Simulation summary

CrVTe4 (space group P2/m) | r2SCAN | calculated VBM–CBM gap: 0.00 eV
tetragonal Ru2Ga3 (space group I4/mmm), spin-unpolarized | r2SCAN | calculated VBM–CBM gap: 0.00 eV
rhombohedral Mn5Sb2O12 (space group R-3) | r2SCAN | calculated VBM–CBM gap: 0.90 eV
rocksalt tin selenide | HSE06 | calculated VBM–CBM gap: 0.00 eV; vs expt.: SnSe (orthorhombic (GeS-type, Pnma)): band gap 0.89 eV (single crystal, 300 K, optical absorption)
hexagonal BaUN2 (space group P6_3/mmc) | PBE | calculated VBM–CBM gap: 0.00 eV
MgIn2Se4 (space group C2/m) | r2SCAN | calculated VBM–CBM gap: 1.65 eV
monoclinic SrCaSi2N4 (space group P2_1) | an optimally tuned hybrid with spin-orbit coupling | calculated VBM–CBM gap: 5.42 eV
Li5BiO4 (space group P21/m) | r2SCAN | calculated VBM–CBM gap: 1.30 eV
orthorhombic Li11Sr2N5 (space group Cmmm) | HSE06 | calculated VBM–CBM gap: 0.46 eV
tetragonal iron(III) fluoride (space group P4/mbm) | r2SCAN+U | calculated VBM–CBM gap: 4.27 eV
monoclinic Cs3LaF6 (space group P2_1/c) | HSE06 | calculated VBM–CBM gap: 7.91 eV
orthorhombic CsRbAu2 (space group Amm2) | HSE06 | calculated VBM–CBM gap: 0.30 eV
SrZnSi2N4 (space group P6322) | r2SCAN | calculated VBM–CBM gap: 2.32 eV
rhombohedral K5CuSb2 (space group R-3m) | HSEsol | calculated VBM–CBM gap: 1.44 eV
monoclinic Hg3Te2I2 (space group C2) | G0W0 with spin-orbit coupling | calculated VBM–CBM gap: 2.40 eV; vs expt.: Hg3Te2I2 (monoclinic, C2/c): band gap 2.1 eV
TlAuI2 (space group I41/amd) | r2SCAN | calculated VBM–CBM gap: 1.61 eV
rhombohedral Mn2InSbO6 (space group R3) | r2SCAN+U | calculated VBM–CBM gap: 1.01 eV
rhombohedral strontium nitride fluoride (space group R-3m) | HSEsol | calculated VBM–CBM gap: 2.67 eV
KMgO6(O2) (space group I-4c2) | r2SCAN | calculated VBM–CBM gap: 0.79 eV
RbLi2YSb2 (space group P-3m1) | HSE06 | calculated VBM–CBM gap: 1.18 eV
high-temperature Na2Ti3Cl8 | r2SCAN | calculated VBM–CBM gap: 0.88 eV
CuInSnS4 thiospinel (space group Imma) | HSE06 | calculated VBM–CBM gap: 1.31 eV; vs expt.: CuInSnS4 (alloy, Fd-3m): band gap 1.58 eV (80 K, photoluminescence)
MnCN2 (space group Pnnm) | HSE06 | calculated VBM–CBM gap: 3.09 eV; vs expt.: MnCN2 (R-3m): band gap 3.4 eV (powder, 295 K, N K-edge X-ray emission and absorption)
orthorhombic Li5Ti3O8 (space group F222) | r2SCAN+U | calculated VBM–CBM gap: 0.93 eV